First-principles data

Within MS2, D022 Al$_3$V is found to have a volume of 14.5 Å³ per atom. Within r²SCAN+D4, L12 FeNi3 (space group Pm-3m) is found to have a volume of 10.8 Å³ per atom. Experimentally, FeNi3 (Pm-3m) has a volume of 11.14 Å³/atom (diffraction). Within OFR2, AgCd$_2$GaS$_4$ (space group Pmn2$_1$) is found to have a volume of 23.0 Å³ per atom. Experiment gives it a volume of 23.30 Å³/atom (293 K, diffraction). Au$_3$Tm (space group Pmmn) was studied in LDA, where its volume equals 18.0 Å³ per atom. Experimentally, Au3Tm (Pmmn) has a volume of 18.83 Å³/atom (diffraction). Within HSE06+D3, Ge$_2$Na$_2$Se$_6$Zn (space group I4/mcm) is found to have a volume of 24.2 Å³ per atom. As measured, it has a volume of 25.62 Å³/atom (293 K, diffraction). Within r²SCAN+D3, BaNd$_2$O$_5$Zn (space group I4/mcm) is found to have a volume of 14.6 Å³ per atom. As measured, it has a volume of 14.72 Å³/atom (diffraction). tetragonal Mo$_2$N was studied in RPBE, where its volume equals 12.3 Å³ per atom. When it is measured, the volume is 11.76 Å³/atom (diffraction). YNi2B2C (space group I4/mmm) was studied in BEEF-vdW, where its volume equals 11.0 Å³ per atom. Within PBEsol, at 300 K with vibrations, on the crystal relaxed again in that, chalcopyrite AlCuS$_2$ (space group I$\bar{4}$2d) is found to have a volume of 18.2 Å³ per atom. In the lab, it shows a volume of 18.38 Å³/atom (diffraction). Within vdW-DF2, hcp Ho (space group P63/mmc) is found to have a volume of 32.6 Å³ per atom. Measurements on Ho (P63/mmc) find a volume of 31.12 Å³/atom (diffraction). Within vdW-DF3-opt2, hexagonal YAlO3 (space group P63/mmc) is found to have a volume of 11.8 Å³ per atom. Experiment gives YAlO3 (P63/mmc) a volume of 12.34 Å³/atom (diffraction). Within vdW-DF-cx, orthorhombic F$_3$Y is found to have a volume of 11.9 Å³ per atom. Experiment gives it a volume of 11.96 Å³/atom (diffraction). Within r²SCAN0, tellurobismuthite (Bi$_2$Te$_3$) is found to have a volume of 36.1 Å³ per atom. Experimentally, it has a volume of 33.95 Å³/atom (diffraction). Within revPBE, scheelite-type BaMoO$_4$ is found to have a volume of 17.9 Å³ per atom. Experimentally, BaMoO4 (I41/a) has a volume of 16.67 Å³/atom (298 K, diffraction). Cs$_2$Se$_8$Sn$_3$Zn (space group P2$_1$2$_1$2$_1$) was studied in r2SCAN, where its volume equals 34.3 Å³ per atom. As measured, Cs2Se8Sn3Zn (P212121) has a volume of 32.44 Å³/atom (293 K, diffraction). tetragonal BMn$_2$ was studied in vdW-DF-cx, where its volume equals 8.6 Å³ per atom. As measured, it has a volume of 9.29 Å³/atom (diffraction). tetragonal SrC2 (space group I4/mmm) was studied in revTPSS, where its volume equals 19.1 Å³ per atom. Measurements on it find a volume of 19.09 Å³/atom (diffraction). Within r²SCAN+rVV10, BNaO$_2$ (space group R$\bar{3}$c) is found to have a volume of 10.5 Å³ per atom. Measurements on BNaO2 (R-3c) find a volume of 11.08 Å³/atom (diffraction). GdS$_3$Sc (space group Pnma) was studied in BEEF-vdW, where its volume equals 22.0 Å³ per atom. Measurements on it find a volume of 21.24 Å³/atom (diffraction). CsNbB2O6 (space group Pmn21) was studied in vdW-DF3-opt2, where its volume equals 14.6 Å³ per atom. Experiment gives CsNbB2O6 (Pmn21) a volume of 14.58 Å³/atom (diffraction). Within r²SCAN+rVV10, La$_3$Si$_2$ (space group P4/mbm) is found to have a volume of 27.9 Å³ per atom. Within PBE+D3, CdMg$_3$ (space group P6$_3$/mmc) is found to have a volume of 20.6 Å³ per atom. Within revPBE, GeMg$_2$Se$_4$ (space group Pnma) is found to have a volume of 25.4 Å³ per atom. I$_5$Nb (space group P$\bar{1}$) was studied in r²SCAN0, where its volume equals 42.0 Å³ per atom. When it is measured, the volume is 37.95 Å³/atom (diffraction). marcasite-type As$_2$Ru (space group Pnnm) was studied in HSEsol, where its volume equals 16.2 Å³ per atom. In the lab, it shows a volume of 16.61 Å³/atom (diffraction). Within revPBE+D3, GdIn$_3$ (space group Pm$\bar{3}$m) is found to have a volume of 24.0 Å³ per atom. Within LAK, Al$_3$Pd$_2$Sm (space group P6/mmm) is found to have a volume of 18.4 Å³ per atom. As measured, Al3Pd2Sm (P6/mmm) has a volume of 17.76 Å³/atom (diffraction). Within vdW-DF3-opt2, schreibersite (Fe$_3$P) is found to have a volume of 10.9 Å³ per atom. defect chalcopyrite ZnGa2S4 (space group I-4) was studied in optB88-vdW, where its volume equals 21.2 Å³ per atom. Within HSE06, EuPd$_2$Si$_2$ (space group I4/mmm) is found to have a volume of 18.1 Å³ per atom. Within vdW-DF2, α-O$_6$SrTa$_2$ is found to have a volume of 14.1 Å³ per atom. Experiment gives O6SrTa2 (Pnma) a volume of 13.12 Å³/atom (diffraction). AlO$_3$Pr (space group R$\bar{3}$c) was studied in MS2, where its volume equals 10.6 Å³ per atom. When AlO3Pr (R-3c) is measured, the volume is 10.78 Å³/atom (diffraction).